[HSE06] Mg3Hg3Se5Te in P3m1, trigonal: computed band gap = 0.33 eV
[r2SCAN] RhCu7 in P-6m2, at 2.5 GPa: (V − V_0)/V_0 = -1.662 %
[v2-sregTM] BaAgCl6 in R-3m, rhombohedral: density of states N(E) averaged over approximately E_F ± 0.2 eV = 0.353 states/eV per atom
[r2SCAN+D3(BJ)] Mg2GeO4 in Fd-3m, cubic, pressurized to 7.5 GPa: computed min. direct gap = 4.414 eV [experimental value: Mg2GeO4 (spinel, Fd-3m): optical gap = 5.1 eV (film, spectroscopic ellipsometry)]
[SevenNet-l3i5 (machine-learned potential)] Li5AgSe4 in C2/m: volume = 22.9 Å3/atom
[PBEsol] YMnC2 in Cmcm, spins up-up-down-down: cell parameter a = 4.255 Å, unit-cell edge length b = 9.193 Å, unit-cell parameter c = 4.751 Å, ρ = 6.000 g cm⁻³, average distance from each atom to its closest neighbor = 1.841 Å
[LDA] TiVPtS6 in Cm, -1% biaxial strain in the (010) plane: volume = 16.8 Å3/atom
[SCAN+rVV10] Ni2AuIn in P4/mmm, tetragonal: volume = 14.0 Å3/atom
[r2SCAN] monoclinic AgCNS, under +6.75% shear between [100] and [010]: effective mass of electrons = 0.75 m₀
[HSE06+D3] C8H8N4O2 in P21/c, at 0.5 GPa: computed min. direct gap = 5.670 eV
[HSE12] TiZr2C2 in Immm, orthorhombic, (001) in-plane biaxial strain of +2%: volume = 14.6 Å3/atom
[PBEsol+DMFT] Ti2Ag in I4/mmm, tetragonal, under uniaxial strain of +0.75% in the [100] direction: largest paramagnetic-state d-shell local moment at long times = 0.103 μB, maximum equal-time d-shell moment = 1.679 μB, quasiparticle mass renormalization = 1.173
[r2SCAN+D3(BJ)] C10H10Br6IN2P in C2/m, monoclinic, pressurized to 2 GPa: computed min. direct gap = 0.621 eV
[r2SCAN+D3(BJ)] C36H30Te6 in P-1, triclinic (remark: doubtful): direction-averaged hole mass m_h (harmonic mean) = 1.925 m₀
[r2SCAN] Cu2HgSiSSe3 in Cm, monoclinic: computed band gap = 0.36 eV
[HSE06+D3] C18H16N2O4 in P-1, -2% biaxial strain in the (100) plane: cell parameter a = 5.851 Å, unit-cell edge length b = 7.816 Å, unit-cell parameter c = 8.590 Å, ρ = 1.438 g cm⁻³, average distance from each atom to its closest neighbor = 1.121 Å, shortest C–neighbor distance in the first coordination shell = 1.081 Å [experimental value: C18H16N2O4 (P-1): a = 5.741, b = 8.219, c = 8.838 Å (single crystal, 293 K, single-crystal X-ray diffraction, on the paper's own axes)]
[r2SCAN] Cu2BiSbS2H4 in Amm2, orthorhombic: ρ = 5.306 g cm⁻³, average distance from each atom to its closest neighbor = 2.060 Å, cell parameter a = 6.496 Å, unit-cell edge length b = 3.868 Å, unit-cell parameter c = 13.10 Å, mean radius of the first coordination shell around the hydrogen site = 2.312 Å
[PBEsol] La4MoSbSe2 in P2/m, monoclinic: wavenumber of the lowest-lying optical phonon at the Brillouin zone centre (negative if imaginary) = -93.50 cm-1
[PET-OMat-S+D3(BJ) (machine-learned potential)] COTe in R3m, rhombohedral (remark: without LO-TO splitting): ω_max(Γ) = 1949 cm-1
[HSE06] Zn3STe2 in Imm2, orthorhombic: computed band gap = 2.12 eV
[r2SCAN] Pt4Cu3 in R3, rhombohedral: density of states N(E) averaged over approximately E_F ± 0.2 eV = 0.752 states/eV per atom
[PET-MAD-S 1.6 (machine-learned potential)] Sc4CdCu2Zn in R-3m, rhombohedral: bulk modulus B_0 = 81 GPa
[r2SCAN] MoCo7 in Pmmm, orthorhombic: ρ = 9.174 g cm⁻³, average distance from each atom to its closest neighbor = 2.469 Å, cell parameter a = 2.531 Å, unit-cell edge length b = 5.108 Å, unit-cell parameter c = 7.120 Å, average Mo-site bond length (12 nearest neighbors) = 2.594 Å
[PET-MAD-S 1.6 (machine-learned potential)] Nb2Pb in I4/mmm, tetragonal: bulk modulus B_0 = 130 GPa